First-principles data

Mg0.125Zn0.875GeAs2 (space group I-42d), random substitutional alloy | r2SCAN meta-GGA | volume 23 Å³ per atom
Zn0.5Co0.5TiO3 (space group R-3), random substitutional alloy | r2SCAN+U | volume 10 Å³ per atom
ZnIn2F4 (space group P2_1/m) | r2SCAN+rVV10 | volume 16 Å³ per atom
Ta2V0.667Ni0.333O6 (space group P42/mnm), random alloy | r2SCAN+U | volume 12 Å³ per atom
Pb0.745Sr0.255S (space group Fm-3m), random alloy | r2SCAN+rVV10 | volume 27 Å³ per atom
ZrTe2 (space group P6_3mc) | r2SCAN+rVV10 | volume 32 Å³ per atom
ZrFeP0.25Si0.75 (space group Pnma), random substitutional alloy | r2SCAN meta-GGA | volume 15 Å³ per atom
chalcopyrite CdSiAs2 | r2SCAN meta-GGA | volume 24 Å³ per atom
TiTe2 (space group P6_3mc) | r2SCAN+rVV10 | volume 28 Å³ per atom; vs experimental value: TiTe2 (P-3m1): volume 26.76 Å³/atom (diffraction)
Y0.767Zr0.233Si (space group Cmcm), random substitutional alloy | r2SCAN meta-GGA | volume 21 Å³ per atom
BaSrZnAl (space group R3m) | r2SCAN+rVV10 | volume 37 Å³ per atom
Pt0.75Ni0.25Si (space group Pnma), random substitutional alloy | r2SCAN meta-GGA | volume 14 Å³ per atom
NbSe2ICl (space group P-1) | r2SCAN+rVV10 | volume 27 Å³ per atom
Cu2HgGe0.867Sn0.133S4 (space group I-42m), random substitutional alloy | r2SCAN meta-GGA | volume 20 Å³ per atom
Te4O9 (space group R-3) | r2SCAN+rVV10 | volume 14 Å³ per atom; vs experimental value: volume 13.97 Å³/atom (diffraction)
Mg0.514Cd0.486Te (space group F-43m), random substitutional alloy | r2SCAN+rVV10 | volume 34 Å³ per atom
Ba0.25Sr0.75NbO3 (space group Pm-3m), random substitutional alloy | r2SCAN meta-GGA | volume 13 Å³ per atom
Mn3Cr(PO4)6 (space group R3) | r2SCAN meta-GGA | volume 12 Å³ per atom
Ba2Ta11Nb4O32 (space group R-3), random alloy | r2SCAN meta-GGA | volume 13 Å³ per atom
TaP2Se6 (space group R3) | r2SCAN+rVV10 | volume 25 Å³ per atom
Ti1.5Nb1.5Se4 (space group P6_3/m), random substitutional alloy | r2SCAN meta-GGA | volume 22 Å³ per atom
TiAt2 (space group P-3m1) | r2SCAN+rVV10 | volume 36 Å³ per atom
DyRu0.5Co0.5Si (space group Pnma), random substitutional alloy | r2SCAN meta-GGA | volume 17 Å³ per atom
B1 YN | r2SCAN meta-GGA | volume 15 Å³ per atom; vs experimental value: volume 14.65 Å³/atom (diffraction)